IrRh (R-3m)
functional: TM
volume: 13.9 Å3/atom

Zr2VRe (R-3m, no. 166)
functional: PBEsol
volume: 17.7 Å3/atom

TiMoGeC3 (P3m1), -0.8% biaxial strain in the (0001) plane
functional: r2SCAN
volume: 12.5 Å3/atom

Cu4TiTe4 (I-42m)
functional: PET-OMAD-S (machine-learned potential)
volume: 23.2 Å3/atom

BaS3 (P-42_1m, no. 113)
functional: PET-OMat-S (machine-learned potential)
volume: 25.8 Å3/atom
observed: BaS3 (P21212): volume = 24.16 Å³/atom (diffraction)

NaMgCuSe2 (P2/c)
functional: PBEsol
volume: 22.9 Å3/atom

RuGa2Al6 (P-62m, no. 189)
functional: PET-OMat-S (machine-learned potential)
volume: 16.3 Å3/atom

InPtAl5 (P4/mmm, no. 123)
functional: LDA
volume: 17.7 Å3/atom

MoFe3 (I4/mmm, no. 139)
functional: EAM (force field)
remark: doubtful: it relaxed to a cell whose proportions differ from the given one's by over 8%
volume: 12.5 Å3/atom

LiZrSe2 (P-3m1, no. 164)
functional: r²SCAN-L
volume: 20.1 Å3/atom

CN (Pnnm, no. 58), +1% isotropic strain within the (010) plane
functional: PBEsol
volume: 6.2 Å3/atom

Ta2CrRu (Fm-3m, no. 225)
functional: r2SCAN
volume: 15.2 Å3/atom

TlIn3P2Bi2 (C2)
functional: r2SCAN
volume: 32.0 Å3/atom

CdZnS2 (P-4m2, no. 115)
functional: optPBE-vdW
volume: 23.2 Å3/atom

Au4Cu (I4/mmm)
functional: LDA
volume: 15.5 Å3/atom

Cs2Na2MgZnO4 (C2)
functional: MACE-MPA-0 (machine-learned potential)
volume: 17.5 Å3/atom

BaCu2GeS3Se (P1, no. 1), +2% isotropic strain within the (100) plane
functional: r²SCAN+D3(BJ)
volume: 23.0 Å3/atom

SrCaIn4O8 (F-43m)
functional: PBEsol
volume: 14.7 Å3/atom

Cd3HgTe4 (P3m1, no. 156)
functional: r2SCAN
volume: 35.3 Å3/atom

PdNi (R-3m, no. 166)
functional: EAM (force field)
volume: 13.2 Å3/atom

Cu2Al5 (C2/m, no. 12)
functional: r²SCAN+rVV10
volume: 14.4 Å3/atom

Hf2InC (R3m, no. 160)
functional: HSE06
volume: 17.7 Å3/atom

Y5Ge (C2/m, no. 12)
functional: HSE06
volume: 32.0 Å3/atom

half-Heusler YPdSb (F-43m, no. 216)
functional: LDA
volume: 22.4 Å3/atom

Sr2NH (P-3m1, no. 164)
functional: PBEsol
volume: 19.0 Å3/atom

Na2HgSnS3Te (Cm, no. 8)
functional: r²SCAN50
volume: 27.4 Å3/atom

Cu2CdZrS2Se2 (Fmm2, no. 42)
functional: HSE06
volume: 23.2 Å3/atom

CrRu2Pb (R-3m, no. 166)
functional: SevenNet-l3i5 (machine-learned potential)
volume: 15.9 Å3/atom

HfMoC2 (R3m, no. 160)
functional: SevenNet-0 (machine-learned potential)
volume: 11.6 Å3/atom

Mg4PdSn (I422, no. 97)
functional: PET-OMat-S (machine-learned potential)
volume: 21.4 Å3/atom

YCu4Zn2 (I4/mmm, no. 139)
functional: PBEsol
volume: 14.2 Å3/atom

LuAsTe (P4/nmm, no. 129)
functional: AM05
volume: 23.0 Å3/atom